rhombohedral MnAgSe2 (space group #160) by r2SCAN => V/N 22 Å3/atom
monoclinic Fr5BrF4 (space group #12) by r²SCAN+rVV10 => V/N 32 Å3/atom
orthorhombic PtPdB (space group #43) by r2SCAN => V/N 13 Å3/atom
orthorhombic AlLa (space group #63) by r2SCAN => V/N 27 Å3/atom
monoclinic AlCa2F8 (space group #12) by r2SCAN => V/N 13 Å3/atom
monoclinic In2Ti3Hf2 (space group #12) by r2SCAN => V/N 20 Å3/atom
monoclinic PdZn2Na3O6 (space group #12) by r2SCAN => V/N 11 Å3/atom
rhombohedral Ir3Hf2Y2 (space group #166) by r2SCAN => V/N 21 Å3/atom
rhombohedral IrCoF6 (space group #148) by r²SCAN+U => V/N 12 Å3/atom
hexagonal Y3P2Te (space group #194) by r²SCAN+rVV10 => V/N 25 Å3/atom
La2O3 (space group R-3c) by r2SCAN => V/N 18 Å3/atom [experiment: La2O3 (Ia-3): volume = 18.62 Å³/atom (diffraction)]
tetragonal BiMgBaSb (space group #139) by r²SCAN+rVV10 => V/N 33 Å3/atom
tetragonal NiCo2YB (space group #123) by r2SCAN => V/N 13 Å3/atom
HgBeTe2 (space group Cm) by r²SCAN+rVV10 => V/N 28 Å3/atom
tetragonal In2Ra3O5F2 (space group #139) by r2SCAN => V/N 17 Å3/atom
tetragonal Zr3Mg (space group #123) by r2SCAN => V/N 23 Å3/atom
triclinic Hg2TlRbCl8 (space group #2) by r²SCAN+rVV10 => V/N 29 Å3/atom
tetragonal Zn2AuPd2 (space group #127) by r2SCAN => V/N 15 Å3/atom
HfGe2F8 (space group C2/m) by r²SCAN+rVV10 => V/N 15 Å3/atom
monoclinic ordered SnTe0.25Se0.75 (space group #6) by r²SCAN+rVV10 => V/N 29 Å3/atom
Ni15Zn4Ga (space group P4/mmm) by r2SCAN => V/N 11 Å3/atom
hexagonal SnAg3 (space group #194) by r2SCAN => V/N 19 Å3/atom [experiment: SnAg3 (Pmmn): volume = 18.49 Å³/atom (diffraction)]
cubic NbFeEuCaO6 (space group #216) by r²SCAN+U => V/N 12 Å3/atom
Pd2MnAl (space group P4/mmm) by r2SCAN => V/N 14 Å3/atom
orthorhombic Ga4PtRuSc2 (space group #38) by r2SCAN => V/N 17 Å3/atom
cubic ordered Cs0.5Rb1.5O (space group #224) by r²SCAN+rVV10 => V/N 26 Å3/atom
tetragonal PtCoZr4 (space group #124) by r2SCAN => V/N 19 Å3/atom
rhombohedral Bi2Sb2Po3Se3 (space group #160) by r²SCAN+rVV10 => V/N 32 Å3/atom
tetragonal Zn2YSi2 (space group #139) by r2SCAN => V/N 17 Å3/atom
tetragonal MnKTe2 (space group #119) by r²SCAN+rVV10 => V/N 33 Å3/atom
V10Ge6N (space group P-31m) by r2SCAN => V/N 13 Å3/atom
monoclinic Cu2AcKH6 (space group #15) by r2SCAN => V/N 15 Å3/atom